Within r2SCAN, Ge2Te3 in P-31m is found to have a volume of 30.8 A^3/atom.
Within r2SCAN, rhombohedral ordered RuGe0.75Si0.25 in R3, no. 146 is found to have a shear modulus G of 95 GPa and an elastic modulus of 245 GPa.
the (162) orthorhombic GaCd2AsS2 surface in Pmn2_1, no. 31 was studied in r2SCAN+rVV10, where its E_surf equals 0.66 J m⁻².
tetragonal In4Pt4Ti4MgLi2 in P-42m, no. 111 was studied in r2SCAN, where its bulk modulus B0 equals 134 GPa.
In the lab, FeI3O9 (P63) shows an optical gap of 2.1 eV (taken as an indirect gap, at an unstated temperature, by optical absorption). hexagonal FeI3O9 in P6_3, no. 173 was studied in r2SCAN+U, where its calculated lowest direct bandgap equals 2.80 eV and its calculated band gap with SOC equals 2.72 eV.
Rb6PdGe4Cl24 in C2/m was studied in r2SCAN, where its density ρ equals 2.71 g cm⁻³, its formation energy ΔEcp relative to the most competing phases equals 17 meV per atom and its cohesive energy per atom equals 3.04 eV per atom.
Within r2SCAN, chalcopyrite CdSiSb2 is found to have a shear modulus G of 26 GPa and an elastic modulus of 67 GPa.
CdSn2GeSe4 in R3m was studied in HSE06 with spin-orbit coupling, where its minimum direct gap minus fundamental gap from HSE06 with spin-orbit coupling equals 0.22 eV and its spin–orbit lowering of the HSE06 gap Eg equals 0.06 eV.
Within r2SCAN, orthorhombic Y2Ca3C10 in Immm, no. 71 is found to have a density ρ of 3.13 g cm⁻³, a formation energy ΔEcp relative to the most competing phases of 85 meV per atom, a cohesive energy per atom of 6.26 eV per atom and a density of states at the Fermi energy of 0.15 per eV per atom.
orthorhombic CoFeP2 in Pmn2_1, no. 31 (double counting: fixed, bands: pbesol, kelvin: 600, wavelength: 5000) was studied in PBEsol+DMFT at 600 K with no U on the anions and a fixed double counting, where its paramagnetic gap from the DMFT optics calculation equals 0.0 eV, its reflectance at a wavelength of 5000 nm from dynamical mean-field theory equals 84 %, its optical absorption coefficient α at λ = 5000 nm (DMFT) equals 20.1 per μm, its DMFT optical conductivity integrated up to 0.5 eV, normalized to the band-structure value equals 88 %, its α_sol (flat metal surface, DMFT) equals 50 % and its DMFT luminous transmittance of a 10 nm thick metallic film equals 27 %.
triclinic Fe3Mg2GeSi2N8 in P1, no. 1 was studied in r2SCAN+DMFT at 600 K with a fixed double counting, where its sensitivity of the electrical resistivity to a factor-of-ten decrease in the assumed scattering rate equals 15 %, its paramagnetic PF (DMFT, 600 K) equals 0.2 μW/(cm K²) and its electronic thermal conductivity κe in the paramagnetic state at 600 K from DMFT equals 1.0 W m⁻¹ K⁻¹.
Within r2SCAN, orthorhombic ZnGeN2 in Pna2_1, no. 33 is found to have a shear modulus G of 103 GPa and an elastic modulus of 260 GPa.
Within r2SCAN+rVV10, SnP2S6 in R3 is found to have a ΔEf of -0.37 eV per atom.
Cu3Co2AlO6 in P63/mcm was studied in r2SCAN+U, where its ΔEf equals -1.50 eV per atom.
cubic Nb7Zr in Im-3m, no. 229 was studied in r2SCAN, where its ΔEf equals 0.06 eV per atom.
Be3BrCl5 in Pna21 was studied in HSE06+D3, where its calculated lowest direct bandgap equals 7.53 eV, its density ρ equals 2.34 g cm⁻³ and its formation energy ΔEcp relative to the most competing phases equals 13 meV per atom.
LaCuO3 in R-3c was studied in r2SCAN+U, where its magnetic moment per atom equals 0.00 μB per atom.
Within r2SCAN+rVV10, Li3O(NO3) in P63/mmc is found to have a ΔEf of -1.35 eV per atom.
triclinic Nb3MgO5 in P-1, no. 2 was studied in r2SCAN+U, where its density ρ equals 5.52 g cm⁻³.
As measured, LuLiF4 (scheelite, I41/a) has a refractive index of 1.468 (at 632.8 nm, in the basal plane, 300 K). tetragonal LuLiF4 in I4_1/amd, no. 141 was studied in r2SCAN, of the electrons alone, at long wavelengths, where its Δn equals 0.022 and its index of refraction (n) equals 1.471.
the (510) monoclinic Ir2ZrY4 surface in C2/c, no. 15 was studied in r2SCAN, where its work function Φ equals 3.41 eV.
Within r2SCAN+U, orthorhombic Cu2BaO4 in Fmmm, no. 69 (temperature: 300) is found to have a largest eigenvalue of κ_lat (r2SCAN+U, phonon BTE, T = 300 K) of 22.01 W m⁻¹ K⁻¹, an orientation-averaged κph at 300 K with all elements monoisotopic (Boltzmann transport, r2SCAN with a Hubbard U correction) of 9.79 W m⁻¹ K⁻¹, a r2SCAN+U BTE 4ph share of heat-carrying phonon scattering at T = 300 K of 12.0 %, a Λ50 (r2SCAN+U phonon BTE, 300 K) of 11.4 nm, a lattice thermal conductivity along the a axis at 300 K from the Boltzmann transport equation with r2SCAN+U of 4.13 W m⁻¹ K⁻¹ and a lattice contribution to the thermal conductivity along b at 300 K (Peierls–Boltzmann equation, r2SCAN with a Hubbard U correction) of 2.78 W m⁻¹ K⁻¹.
ilmenite-type ZnGeO3 in R-3, no. 148 was studied in r2SCAN, where its lattice thermal conductivity along the most conductive direction at 300 K (BTE, r2SCAN) equals 10.66 W m⁻¹ K⁻¹.
Within HSE06+D3, InAl4Bi2Sb3 in R3m is found to have a calculated band gap of 1.12 eV.